Simulation summary

Crystal, Symmetry, System, Functional, Remark, Result, expt.
orthorhombic ordered Si0.5Ge0.5, "Ama2, #40", +4.5% [001]/[010] shear strain, PBE+rVV10L, -, energy difference ΔE with respect to the unstrained lattice 9.132 meV/atom; τ_shear 2.963 GPa, -
cubic CrC, "Fm-3m, #225", -, PBE, -, total magnetic moment per atom 0.70 μ_B/atom, -
wurtzite MgO, -, +2.4% uniaxial deformation along [0001], PBEsol, without LO-TO splitting, highest-frequency Γ mode without LO–TO splitting 519 cm^-1, "unstrained MgO (rocksalt, Fm-3m): highest zone-centre phonon 396 cm⁻¹ (single crystal, 300 K, infrared spectroscopic ellipsometry)"
CaZnCl4, -, nanosheet, PBE, -, ionization potential 8.04 eV, -
orthorhombic Hf2Ti7, "Amm2, #38", +3% uniaxial deformation along [100], PET-OMat-S (machine-learned potential), -, atomic volume 18.7 Å^3/atom, -
tetragonal Ta4Ag, "I4/mmm, #139", -, SevenNet-l3i5 (machine-learned potential), doubtful: it relaxed to a cell whose proportions differ from the given one's by over 8%, bulk modulus B 199 GPa, -
monoclinic ordered PtSSe0.5Te0.5, "C2/m, #12", -, LDA, -, density of states within about 0.4 eV of the Fermi energy 0.218 states/eV per atom, -
tetragonal Ta2WRu, "P4/mmm, #123", +3% uniaxial deformation along [110], PBEsol, -, atomic volume 16.2 Å^3/atom, -
trigonal Ga2Al4PAs5, "P3m1, #156", -, PBEsol, -, atomic volume 22.4 Å^3/atom, -
monoclinic Zr2PtNiSi4, "Pm, #6", -1% (001) biaxial strain, r²SCAN, -, density of states within about 0.2 eV of the Fermi energy 0.250 states/eV per atom, -
zincblende SnC, -, +1.6% axial strain along [110] at fixed cross-section, PBEsol, -, calculated E_gap 0.68 eV, -
tetragonal CsFeBr4, "P4/mmm, #123", -, r²SCAN, -, total magnetic moment per atom 0.00 μ_B/atom, -